DFT results

We ran SOGGA on a (100) surface slab of BaZn$_2$Sb$_2$ (~13 Å thick, indexed on the ordered crystal's axes, outermost Zn replaced by Cd) and found that its near-Fermi-level density of states (DOS, window half-width ≈ 0.2 eV) is 0.445 states/eV per atom.

When Ba$_2$BiNbO$_6$ [#15] is calculated with HSE06, the calculated largest energy gap near the Fermi level is 3.279 eV and the calculated occupied-unoccupied gap is 3.279 eV. Experimentally, Ba2BiNbO6 (double perovskite, R-3) has a band gap of 2.8 eV (film, 300 K, UV-vis-NIR absorption).

When a neutral vacant niobium site (Va$_\text{Nb}$) (8-fold site) in Ti$_4$Nb$_3$Pd [#47] (cell size N$_{atoms}$ = 32) is calculated with HSE06, the near-Fermi-level density of states (DOS, window half-width ≈ 0.4 eV) is 0.985 states/eV per atom.

We ran BLYP on a neutral Rh-on-La antisite (9-fold site) in La8RhGe5 [I-4] (28-atom cell, from the pure elements) (remark: doubtful: it includes the strain energy of another functional's geometry) and found that its energy of formation is 1.02 eV.

When a CaYIr$_2$Ga(010) slab [#44] (8.6 Å slab) is calculated with r2SCAN (remark: doubtful), the near-Fermi-level density of states (DOS, window half-width ≈ 0.2 eV) is 0.480 states/eV per atom.

We ran HSE06 on La$_2$NiCuGe$_2$ [#187] and found that its near-Fermi-level density of states (DOS, window half-width ≈ 0.4 eV) is 0.433 states/eV per atom.

We ran r2SCAN on RuRh$_2$Ga$_3$ [#164] and found that its formation energy from the elements is -0.64 eV atom⁻¹.

We ran PBEsol on Cr$_3$N [#182] and found that its volume is 9.9 Å3/atom.

When Ag substituting for Mo in TiNbMo2 [P4/mmm] (1 in 16) is calculated with MACE-MPA-0 (machine-learned potential), the substitution energy is 0.44 eV.

We ran PBEsol on La$_6$Cu$_3$Zn$_{10}$In$_2$Ga$_9$ [#1] (middle pair) (remark: doubtful: the average over energy may be far from the value at the Fermi level itself, and can even change the other way) and found that its near-Fermi-level density of states (DOS, window half-width ≈ 0.4 eV) is 0.392 states/eV per atom.

We ran PBEsol+DMFT on Hf$_2$Ti$_2$Cr$_3$N$_7$ [#160] and found that its maximum long-time d-shell magnetic moment in the paramagnetic phase is 1.937 μ_B and its largest unscreened (instantaneous) d-shell local moment is 2.456 μ_B.

We ran r2SCAN on Hf$_6$Co$_4$Cu$_5$Au [#38] and found that its density is 12.21 g cm⁻³, its mean nearest-neighbour distance is 2.562 Å, its a-axis lattice constant is 6.349 Å, its length of lattice vector b is 11.66 Å, its c is 6.692 Å and its mean Au–neighbor distance (12 nearest neighbors) is 2.891 Å.

We ran r2SCAN+rVV10 on germanium-site molybdenum (Mo$_\text{Ge}$) in GeSb$_2$Te$_4$ [#160] (site fraction 1/4) (remark: doubtful: the moment doesn't fit the electron count, so bands are partly filled on this k-mesh) and found that its net μ$_{spin}$ per cell is 3.487 μ_B and its largest local spin magnetic moment μ$_{spin}$ is 2.367 μ_B.

We ran PBEsol on neutral scandium on the palladium site (Sc$_\text{Pd}$) in ScPdNiGa [#216] (cell size N$_{atoms}$ = 32) and found that its near-Fermi-level density of states (DOS, window half-width ≈ 0.4 eV) is 0.621 states/eV per atom.

When indium-site germanium (Ge$_\text{In}$) (11-fold site) in SrAg$_6$In$_4$ [#143] (site fraction 1/12) is calculated with r2SCAN, the a-axis lattice constant is 7.771 Å, the c is 4.632 Å, the average of the 11 shortest interatomic distances from the doping site is 3.044 Å and the volume change per atom is -0.973 %.

When BaAg2VS4 [I222] is calculated with PET-OMat-S (machine-learned potential), the formation energy from the elements is -0.88 eV atom⁻¹.

When MgCd4S2Te3 [R3m] is calculated with PET-OMAD-S+D3(BJ) (machine-learned potential), the formation energy from the elements is -0.50 eV atom⁻¹.

We ran PET-OMat-S+D3(BJ) (machine-learned potential) on GaAlS2Se [Cm] and found that its isotropic shear modulus μ (Hill approximation) is 23.06 GPa, its isotropic Young's modulus in the Voigt–Reuss–Hill (VRH) scheme is 56.74 GPa, its ν (Hill average) is 0.230, its aggregate compressional wave velocity V$_P$ is 4.294 km/s, its polycrystalline shear wave velocity is 2.543 km/s and its Debye temperature Θ$_D$ from the average sound velocity is 297.8 K.

We ran PBEsol on a SrMgZn(001) slab [#129] (8.0 Å slab) and found that its surface energy γ is 0.41 J/m^2.

We ran r2SCAN+D3(BJ) on neutral tin on the selenium site (Sn$_\text{Se}$) (next to 1 Pd and 2 Sn) in PdSnSe$_4$ [#12] (cell size N$_{atoms}$ = 36) and found that its calculated occupied-unoccupied gap is 0.000 eV.

We ran BLYP on SrCuO$_2$ [#63] and found that its near-Fermi-level density of states (DOS, window half-width ≈ 0.4 eV) is 0.177 states/eV per atom.

We ran r2SCAN on selenium-site sulfur (S$_\text{Se}$) (next to 6 Sn) in Ag$_4$Sn$_2$Se$_5$ [#2] (site fraction 1/15) and found that its near-Fermi-level density of states (DOS, window half-width ≈ 0.4 eV) is 0.463 states/eV per atom.

We ran r2SCAN on Cu$_4$Si$_2$Se$_5$S [#8] and found that its volume is 20.1 Å3/atom.

We ran PBEsol on phosphorus-site silicon (Si$_\text{P}$) in Al$_4$N$_3$P [#6] (site fraction 1/4) and found that its calculated largest energy gap near the Fermi level is 1.683 eV and its calculated occupied-unoccupied gap is 0.000 eV.